1. ordered InSe0.75S0.25 in #156: PBE+D3(BJ) volume per atom 28.3 A^3/atom
2. ordered Sn0.5Ge0.5Se in #166, +0.5% biaxial strain in the (0001) plane: GGA-PBE volume per atom 25.6 A^3/atom
3. GaCuO2 in #160: PET-OMAD-S (machine-learned potential) volume per atom 11.9 A^3/atom [measured: GaCuO2 (R-3m): volume = 11.32 Å³/atom (diffraction)]
4. GaBP2 in #115: LDA volume per atom 15.4 A^3/atom
5. ReW2TaSe8 in #25: PBE+D3(BJ) volume per atom 19.8 A^3/atom
6. InAlSb2 in R3m, at 1.5 GPa: MACE-MPA-0 (machine-learned potential) volume per atom 31.9 A^3/atom
7. cubic TiPbO3 in #221, at 12 GPa: r²SCAN volume per atom 11.6 A^3/atom [measured: TiPbO3 (P4mm) at ambient pressure: volume = 12.67 Å³/atom (158 K, diffraction)]
8. Nb2O5 in #139: MACE-MPA-0+D3(BJ) (machine-learned potential) volume per atom 19.3 A^3/atom [measured: Nb2O5 (C2/c): volume = 11.91 Å³/atom (diffraction)]
9. FeHfGe in #189, -1% biaxial strain in the (10-10) plane: GGA-PBEsol volume per atom 14.5 A^3/atom
10. Zn3S2Se in #156, at 6 GPa: Stillinger-Weber (force field) volume per atom 19.7 A^3/atom
11. Ni2Sr3O5 in #71, +1.2% biaxial strain in the (100) plane: GGA-PBE volume per atom 14.2 A^3/atom
12. ZrCs2PAs in #71: GGA-PBE volume per atom 41.5 A^3/atom
13. GeTiO3 in Pm-3m: GGA-PBE volume per atom 11.7 A^3/atom
14. Al in #225: GGA-PBEsol volume per atom 16.2 A^3/atom [measured: volume = 16.60 Å³/atom (diffraction)]
15. Fe2TaB4 in #71: PET-OMat-S (machine-learned potential) volume per atom 8.6 A^3/atom
16. VHf3O8 in #71: PET-OMat-S (machine-learned potential) volume per atom 12.1 A^3/atom
17. Ga3Te2S in #139, at 3 GPa: r²SCAN volume per atom 22.2 A^3/atom
18. CuAgSe in #63, at 20 GPa: GGA-PBEsol volume per atom 14.1 A^3/atom [measured: CuAgSe (Pmmn) at ambient pressure: volume = 17.57 Å³/atom (diffraction)]
19. ordered CdSe0.5Te0.5 in #156, +3% biaxial strain in the (0001) plane: PET-OMat-S (machine-learned potential) volume per atom 34.3 A^3/atom
20. ordered Zr0.25Ti0.75Si in #6, -2.4% uniaxial strain along [100]: PET-OMAD-S (machine-learned potential) volume per atom 15.1 A^3/atom
21. Mo3Ti2NbN6 in #156, at 2.5 GPa: GGA-PBE volume per atom 10.0 A^3/atom
22. HfSTe in R3m: PBE+D3(BJ) volume per atom 25.7 A^3/atom
23. PtRu3 in #44, +1.5% biaxial strain in the (001) plane: GGA-PBEsol volume per atom 14.0 A^3/atom
24. SeMoO6 in P4/mmm, at 7.5 GPa: r²SCAN volume per atom 12.1 A^3/atom
25. HgMgH3F in #38: r²SCAN volume per atom 12.0 A^3/atom
26. CSn5 in #44, at 2 GPa: GGA-PBEsol volume per atom 26.4 A^3/atom
27. CdCaAsI in #25: MACE-MPA-0 (machine-learned potential) volume per atom 38.4 A^3/atom
28. ordered InSb0.25As0.75 in #215: GGA-PBEsol volume per atom 29.6 A^3/atom
29. fct PtFe, +0.5% biaxial strain in the (001) plane: GGA-PBEsol volume per atom 13.5 A^3/atom [measured: unstrained PtFe (P4/mmm): volume = 13.70 Å³/atom (diffraction)]
30. HfSrSb2Se2 in #99: r²SCAN volume per atom 25.8 A^3/atom
31. Mg2GaAl3O8 in Cm, +2.4% uniaxial strain along [010]: MACE-MPA-0+D3(BJ) (machine-learned potential) volume per atom 10.2 A^3/atom
32. Ni2Co3Si10 in #71, +2% biaxial strain in the (001) plane: MACE-MPA-0 (machine-learned potential) volume per atom 13.4 A^3/atom